{"formula": "PtNiAl₂", "sg": "No. 4", "case": "(010) in-plane biaxial strain of +1.6%", "xc": "GGA-PBEsol", "remark": "doubtful", "electronic DOS in a window of about ±0.2 eV centered on the Fermi energy [states/eV per atom]": 0.227}
{"formula": "RuPtNi2Si4", "sg": "Pm", "xc": "r2SCAN meta-GGA", "electronic DOS in a window of about ±0.2 eV centered on the Fermi energy [states/eV per atom]": 0.342}
{"formula": "NbMo₂CN₂", "sg": "No. 156", "case": "under +3% shear between [0001] and [112̄0]", "xc": "DFT-LDA", "electronic DOS in a window of about ±0.2 eV centered on the Fermi energy [states/eV per atom]": 0.323}
{"formula": "CoAuNi₂Si₄", "sg": "No. 6", "case": "(001) in-plane biaxial strain of -3%", "xc": "GGA-PBEsol", "electronic DOS in a window of about ±0.2 eV centered on the Fermi energy [states/eV per atom]": 0.332, "average in-plane stress (σxx + σyy)/2 (tensile > 0) [GPa]": -9.161}
{"formula": "Ba₂BiTaO₆", "sg": "No. 123", "case": "16 GPa", "xc": "revPBE", "electronic DOS in a window of about ±0.2 eV centered on the Fermi energy [states/eV per atom]": 0.118}
{"formula": "NiFe", "sg": "Pm-3m", "xc": "GGA-PBEsol", "electronic DOS in a window of about ±0.2 eV centered on the Fermi energy [states/eV per atom]": 1.570, "average Fermi velocity [10⁵ m/s]": 2.418, "DOS spin polarization near EF [%]": -81.51, "largest local spin magnetic moment μ_spin [μ_B]": 2.692, "relative energy E_rel vs. the CuPt-type polymorph [meV/atom]": 92.58, "measured": "Fe0.5Ni0.5 (alloy, Fm-3m): ordered moment = 2.54 μB (single crystal, for Fe, 300 K, disordered, neutron scattering)"}
{"formula": "AgAl₃", "sg": "No. 123", "case": "biaxially strained by -3% in the (001) plane, cell otherwise fixed", "xc": "DFT-LDA", "remark": "doubtful", "electronic DOS in a window of about ±0.2 eV centered on the Fermi energy [states/eV per atom]": 0.340, "average Fermi velocity [10⁵ m/s]": 9.882}
{"formula": "4H hexagonal Ag", "case": "initial space group P63/mmc", "xc": "WC", "electronic DOS in a window of about ±0.2 eV centered on the Fermi energy [states/eV per atom]": 0.268}
{"formula": "NbC", "sg": "No. 225", "case": "at the lattice parameters of HfC", "xc": "GGA-PBE", "electronic DOS in a window of about ±0.2 eV centered on the Fermi energy [states/eV per atom]": 0.430, "average Fermi velocity [10⁵ m/s]": 7.177, "Voigt–Reuss–Hill shear modulus [GPa]": 150.2, "Young's modulus (Voigt–Reuss–Hill average) [GPa]": 350.9, "elastic stiffness c11 [GPa]": 380.2, "elastic stiffness c12 [GPa]": 74.28, "measured": "unstrained NbC (B1, Fm-3m): shear modulus = 188 GPa (300 K); unstrained NbC (Fm-3m): Young's modulus = 488 GPa (room-temperature experiment of Brown et al. 1966); unstrained NbC (rock salt, Fm-3m): C11 = 620 GPa (single crystal), C12 = 200 GPa (single crystal)"}
{"formula": "Hf₂Rh", "sg": "No. 140", "xc": "DFT-LDA", "electronic DOS in a window of about ±0.2 eV centered on the Fermi energy [states/eV per atom]": 1.175}
{"formula": "ZrTiN₂", "sg": "No. 187", "xc": "GGA-PBEsol", "electronic DOS in a window of about ±0.2 eV centered on the Fermi energy [states/eV per atom]": 0.272}
{"formula": "AgCuPdSn", "sg": "No. 6", "case": "(100) in-plane biaxial strain of -2.4%", "xc": "GGA-PBEsol", "electronic DOS in a window of about ±0.2 eV centered on the Fermi energy [states/eV per atom]": 0.340, "E_strained − E_unstrained [meV/atom]": 10.08, "average in-plane stress (σxx + σyy)/2 (tensile > 0) [GPa]": -4.149}
{"formula": "AuCoIn", "sg": "No. 194", "xc": "GGA-PBE", "electronic DOS in a window of about ±0.2 eV centered on the Fermi energy [states/eV per atom]": 0.962, "DOS spin polarization near EF [%]": -49.48, "largest local spin magnetic moment μ_spin [μ_B]": 0.799}
{"formula": "HfSnS₄", "sg": "No. 12", "case": "uniaxially strained by -1.2% along [001]", "xc": "PBE+D3(BJ)", "remark": "doubtful", "electronic DOS in a window of about ±0.2 eV centered on the Fermi energy [states/eV per atom]": 0.056}
{"formula": "Fe₃Ni", "sg": "No. 221", "case": "at the lattice parameters of Fe₃Pd", "xc": "r2SCAN meta-GGA", "electronic DOS in a window of about ±0.2 eV centered on the Fermi energy [states/eV per atom]": 1.059, "average Fermi velocity [10⁵ m/s]": 2.770, "DOS spin polarization near EF [%]": -77.51, "largest local spin magnetic moment μ_spin [μ_B]": 3.016}
{"formula": "CSi7", "sg": "Amm2", "case": "-0.5% uniaxial strain along [010]", "xc": "AM05", "electronic DOS in a window of about ±0.2 eV centered on the Fermi energy [states/eV per atom]": 0.103}
{"formula": "InAgTe₂", "sg": "No. 113", "xc": "GGA-PBE", "remark": "doubtful", "electronic DOS in a window of about ±0.2 eV centered on the Fermi energy [states/eV per atom]": 0.274}
{"formula": "LiPtInPb", "sg": "No. 216", "xc": "GGA-PBEsol", "electronic DOS in a window of about ±0.2 eV centered on the Fermi energy [states/eV per atom]": 0.326, "average Fermi velocity [10⁵ m/s]": 8.586}
{"formula": "Ru₄GeSi", "sg": "No. 187", "xc": "GGA-PBE", "electronic DOS in a window of about ±0.2 eV centered on the Fermi energy [states/eV per atom]": 1.292, "DOS spin polarization near EF [%]": -34.32, "largest local spin magnetic moment μ_spin [μ_B]": 0.603}
{"formula": "LiRhPdBi", "sg": "No. 216", "xc": "GGA-PBEsol", "electronic DOS in a window of about ±0.2 eV centered on the Fermi energy [states/eV per atom]": 0.720, "average Fermi velocity [10⁵ m/s]": 4.281}
{"formula": "SrFeNO₂", "sg": "No. 123", "xc": "GGA-PBEsol", "electronic DOS in a window of about ±0.2 eV centered on the Fermi energy [states/eV per atom]": 0.452, "DOS spin polarization near EF [%]": -6.16, "largest local spin magnetic moment μ_spin [μ_B]": 2.085}
{"formula": "LuYNi₄Si₄", "sg": "No. 12", "case": "(001) in-plane biaxial strain of -1.5%", "xc": "GGA-PBE", "electronic DOS in a window of about ±0.2 eV centered on the Fermi energy [states/eV per atom]": 0.607, "E_strained − E_unstrained [meV/atom]": 5.698, "average in-plane stress (σxx + σyy)/2 (tensile > 0) [GPa]": -4.367}
{"formula": "TiCu₃O₄", "sg": "No. 10", "case": "4.5 GPa", "xc": "GGA-PBEsol", "electronic DOS in a window of about ±0.2 eV centered on the Fermi energy [states/eV per atom]": 0.266, "DOS spin polarization near EF [%]": -56.98, "largest local spin magnetic moment μ_spin [μ_B]": 0.510}
{"formula": "NaMoO₂", "sg": "No. 166", "case": "(0001) in-plane biaxial strain of +2.4%", "xc": "GGA-PBE", "electronic DOS in a window of about ±0.2 eV centered on the Fermi energy [states/eV per atom]": 0.309, "average Fermi velocity [10⁵ m/s]": 5.903, "E_strained − E_unstrained [meV/atom]": 12.67, "average in-plane stress (σxx + σyy)/2 (tensile > 0) [GPa]": 7.515}
{"formula": "Si₄CGe₃", "sg": "No. 38", "case": "+1.6% uniaxial deformation along [010], cell otherwise fixed", "xc": "r2SCAN meta-GGA", "remark": "doubtful", "electronic DOS in a window of about ±0.2 eV centered on the Fermi energy [states/eV per atom]": 0.097}
{"formula": "Mg₆ZnSn", "sg": "No. 123", "xc": "DFT-LDA", "electronic DOS in a window of about ±0.2 eV centered on the Fermi energy [states/eV per atom]": 0.392}
{"formula": "MnFePd₆", "sg": "No. 123", "xc": "rSCAN", "electronic DOS in a window of about ±0.2 eV centered on the Fermi energy [states/eV per atom]": 0.629, "DOS spin polarization near EF [%]": -35.38, "largest local spin magnetic moment μ_spin [μ_B]": 4.058}
{"formula": "TaWCo₆", "sg": "No. 187", "xc": "optB88-vdW", "electronic DOS in a window of about ±0.2 eV centered on the Fermi energy [states/eV per atom]": 1.020}
{"formula": "CsCl-type AgZn", "xc": "AM05", "electronic DOS in a window of about ±0.2 eV centered on the Fermi energy [states/eV per atom]": 0.247, "average Fermi velocity [10⁵ m/s]": 14.55}
{"formula": "KBiNb₂O₆", "sg": "No. 123", "case": "5 GPa", "xc": "SCAN", "electronic DOS in a window of about ±0.2 eV centered on the Fermi energy [states/eV per atom]": 0.411}
{"formula": "RhPt", "sg": "No. 166", "xc": "DFT-LDA", "electronic DOS in a window of about ±0.2 eV centered on the Fermi energy [states/eV per atom]": 1.677, "average Fermi velocity [10⁵ m/s]": 4.370}
{"formula": "Zn₂Bi", "sg": "No. 191", "xc": "GGA-PBEsol", "remark": "doubtful", "electronic DOS in a window of about ±0.2 eV centered on the Fermi energy [states/eV per atom]": 0.365}